tetragonal PtMn2Ti (P4/mmm), moments aligned in the same direction | DFT-LDA | net moment 0.9 μB per atom
trigonal VMoTe4 (P-3m1), +2% (0001) biaxial strain | r²SCAN+rVV10 | net moment 0.2 μB per atom
tetragonal AuUSb2 (P4/nmm) | HISS (remark: not the ground state) | net moment 0.6 μB per atom [experiment: saturation moment per atom 0.2 μB (1.9 K, spontaneous magnetization)]
tetragonal NpS2 (P4/nmm) | GGA-PBEsol | net moment 1.2 μB per atom
LiMgPdSn-type GaCoFeMn, +1.5% (001) biaxial strain | WC | net moment 0.8 μB per atom [experiment: unstrained GaCoFeMn (F-43m): saturation moment per atom 0.8 μB (5 K, SQUID magnetometry)]
tetragonal Pd2EuSi2 (P4/nmm) | r²SCAN+SOC | net moment 1.4 μB per atom
orthorhombic Al5RhNiCo2Ru (Amm2) | SOGGA | net moment 0.0 μB per atom
trigonal Cu2Co (P-3m1) | mBEEF | net moment 0.6 μB per atom
cubic In4Mn8TiTa3 (Pm-3m) | GGA-PBEsol | net moment 0.6 μB per atom
Fe7Cr6 (R-3m) | r²SCAN (remark: doubtful) | net moment 1.7 μB per atom
Fe6GeO8 (Fm-3m), at 6 GPa | AM05 | net moment 0.8 μB per atom
VCo3Pd2 (C2/m), on the lattice of VCo3Ni2 | GGA-PBEsol | net moment 0.0 μB per atom
tetragonal La2GdO4Cl (P4/mmm) | HSE12s | net moment 0.9 μB per atom
hexagonal Co4NbTa (P6_3mc), ferromagnetic order | BEEF-vdW | net moment 0.4 μB per atom
Co4NiPt4Cu (Cm), at 6 GPa | MVS | net moment 1.0 μB per atom
La3MnSb5 (P63/mcm), on the lattice of La3TiSb5 | GGA-PBEsol | net moment 0.4 μB per atom